Calculated properties

At the LAK level, bismuth orthoniobate (BiNbO4) (space group Cmmm, #65) shows a directionally averaged hole effective mass (harmonic mean) of 0.381 m0.
According to RPBE, zinc-blende gallium bismide (space group F-43m, #216) (-1% (110) biaxial strain) has a V/N of 35.0 Å³/atom.
According to PBEsol, NaLiNb2O6 (space group R3) (at 4.5 GPa) has a static dielectric constant ε0 of 40.3.
According to GFN1-xTB (tight binding), Sn3SiGe4 (space group R3) (+2% biaxial strain in the (0001) plane) has a V/N of 24.3 Å³/atom.
According to SevenNet-0 (machine-learned potential), V4AlTe8 (space group F-43m, #216) (remark: without LO-TO splitting) has a maximum zone-center phonon frequency (no LO-TO splitting) of 270 cm⁻¹.
According to LDA, MnNiP (space group P-62m) (-1.2% biaxial strain in the (0001) plane) has a lattice strain perpendicular to the (0001) planes of 1.265 %.
At the PBE level, Ti2CO2 (space group I-4m2) (at 6 GPa) shows a V/N of 12.1 Å³/atom.
According to PBE+D3(BJ), Al2B2N3P (space group P-6m2, #187) has a directionally averaged hole effective mass (harmonic mean) of 0.260 m0.
According to optB88-vdW, In2Al2N3Sb (space group P3m1, #156) (-2% (0001) biaxial strain) has a N(E) within ~0.2 eV of EF of 0.129 states/eV per atom.
At the PBE level, TiWC (space group P3m1, #156) (under an applied pressure of 2.5 GPa) shows a V/N of 12.5 Å³/atom.
At the PBE+D3(BJ) level, barium diiodide (BaI2) (space group P-62m, #189) (remark: without LO-TO splitting) shows a maximum zone-center phonon frequency (no LO-TO splitting) of 110 cm⁻¹.
At the LDA level, TaSnSe4 (space group P-3m1, #164) (remark: doubtful: it includes the strain energy of another functional's geometry) shows an enthalpy of formation of -0.52 eV per atom.
At the Vashishta (force field) level, indium monophosphide (InP) (+1.2% (001) biaxial strain) shows a V/N of 25.5 Å³/atom. In experiments on unstrained InP (F-43m), the volume is 25.27 Å³/atom (diffraction).
At the PBEsol level, dicalcium ruthenate (Ca2RuO4) (space group Cmce, #64) (-2% (001) biaxial strain) (remark: doubtful) shows a V/N of 12.0 Å³/atom. Measurements on unstrained Ca2RuO4 (Pbca) find a volume of 12.69 Å³/atom (diffraction).
According to PET-OMat-S (machine-learned potential), GaAlN2 (space group Pmn21, #31) has a V/N of 11.2 Å³/atom.
At the optB88-vdW level, Zr4Al2CN (space group P-3m1, #164) (+2.4% (0001) biaxial strain, out-of-plane dimension fixed) shows a computed band gap of 0.00 eV.
According to PBE, Ga3Al3P4As2 (space group Pmm2) (+1% uniaxial strain along [010]) has a unit cell dimension a of 3.950 Å, a cell parameter along the b axis of 3.991 Å, a c of 16.64 Å, a density ρ of 3.568 g/cm³, a mean nearest-neighbour (NN) spacing of 2.409 Å and a shortest Ga–neighbor distance in the first coordination shell of 2.402 Å.
According to mBJ, ScBiAl2O6 (space group R3, #146) (uniaxially strained by -1.6% along [0001]) has a me* of 0.69 m0.
At the r2SCAN level, ZrSn4S8Se2 (space group P3m1, #156) (remark: doubtful: it includes the strain energy of another functional's geometry) shows an enthalpy of formation of -0.74 eV per atom.
According to r2SCAN, Ga2AsCl (space group Pmn21, #31) has a V/N of 26.4 Å³/atom.
According to PBE, TbFe8NiSi2 (space group I41/amd, #141) has a V/N of 12.8 Å³/atom.
According to PET-OMAD-S (machine-learned potential), SnWO5 (space group Pmn21, #31) (uniaxially strained by +0.8% along [001]) has an E(ε) − E(0) of 0.398 meV/atom and a uniaxial stress (tension positive) of 1.116 GPa.
At the PBE level, Y2InGaSe6 (space group P-6m2, #187) (under an applied pressure of 16 GPa) (remark: doubtful) shows a N(E) within ~0.2 eV of EF of 0.023 states/eV per atom.
At the PBE+D4 level, an isolated sheet of AgGaSSe (in the unit cell of InGaSSe) (remark: doubtful) shows an electron work function of 5.29 eV.
At the LDA level, CuZn2O3 (space group P3m1, #156) shows a N(E) within ~0.4 eV of EF of 0.438 states/eV per atom.
According to vdW-DF-cx, MgZnO2 (space group P4/mmm) (remark: without LO-TO splitting) has a maximum zone-center phonon frequency (no LO-TO splitting) of 489 cm⁻¹.
According to PBE, Cs3KRb2Cl3Br3 (space group Cmm2) has a V/N of 36.5 Å³/atom.
At the PET-OMAD-S (machine-learned potential) level, Ti2Cd (space group I4/mmm) shows a lowest optical-branch frequency at the BZ center (negative for an imaginary mode) of 108.1 cm⁻¹.
According to MACE-MPA-0 (machine-learned potential), Ga4Al2N3P3 (space group Cm, #8) has a lowest optical-branch frequency at the BZ center (negative for an imaginary mode) of 77.70 cm⁻¹.
At the PET-MAD-S 1.6 (machine-learned potential) level, B2 nickel monoaluminide (-1% (110) biaxial strain) shows a V/N of 11.6 Å³/atom. In the lab, unstrained NiAl (Pm-3m) shows a volume of 11.96 Å³/atom (diffraction).
According to PBEsol, Cu2AsBr (space group P3m1) (-1.5% uniaxial strain along [11-20]) has a unit cell dimension a of 3.569 Å, a c of 7.265 Å, a density ρ of 5.919 g/cm³, a mean nearest-neighbour (NN) spacing of 2.326 Å, a shortest Cu–neighbor distance in the first coordination shell of 2.249 Å and a longest Cu bond length in the first coordination shell of 2.473 Å.
According to PBEsol, Cd2SSe (space group R-3m, #166) has an enthalpy of formation of -0.49 eV per atom.